compound  space group  system  method  remark  result  experimental value
monoclinic AlGa₇N₈  Cm  -1% uniaxial strain along [010]  GFN1-xTB (tight binding)  -  strain energy per atom 0.584 meV/atom; σ_uniaxial (tensile > 0) -1.458 GPa  -
rhombohedral Ti₂Hf₂CN₃  R3m  +2% biaxial strain in the (0001) plane  LAK  -  average DOS within approximately ±0.2 eV of the Fermi level 0.372 states/eV per atom  -
trigonal Ga₆N₃P₂As  P3m1  -1.2% biaxial strain in the (0001) plane  PET-OMat-S (machine-learned potential)  -  volume per atom 16.2 Å³/atom  -
cubic Mo₂WNb  Fm3̄m  -  DFT (PBEsol)  -  elastic-constant Debye temperature TD 415.9 K  -
Hg4S3Se  P3m1  -  r2SCAN meta-GGA  -  density 7.539 g/cm³; average distance from each atom to its closest neighbor 2.582 Å; lattice constant a 4.236 Å; lattice parameter c 13.86 Å; mean distance d_avg of the 4 nearest atoms from the Hg site 2.596 Å  -
monoclinic SnHfS₄  C2/m  -  PBE+D3(BJ)  -  E_form -1.07 eV/atom  -
rhombohedral tungsten(IV) sulfide  -  +3.6% shear strain between [1-100] and [0001]  PBE+D3(BJ)  without LO-TO splitting  highest optical phonon frequency at Γ 433 1/cm  unstrained WS2 (P63/mmc): highest zone-centre phonon = 438.3 cm⁻¹ (powder, 300 K, infrared reflectance)
tetragonal MoTiN  I4₁md  -  PET-MAD-S 1.6 (machine-learned potential)  -  volume per atom 12.1 Å³/atom  -
orthorhombic Nb₂W₃  Fmmm  on the lattice of W3Mo2  r2SCAN meta-GGA  -  average DOS within approximately ±0.2 eV of the Fermi level 0.486 states/eV per atom  -
rhombohedral Sn₃Ge₃N₈  R3  -  r2SCAN meta-GGA  -  E_form 0.13 eV/atom  -
InS  -  sheet  DFT (PBEsol)  -  calculated Eg 1.91 eV  -
tetragonal CuLiCsF₄  P4/mmm  -  rVV10  -  volume per atom 16.0 Å³/atom  -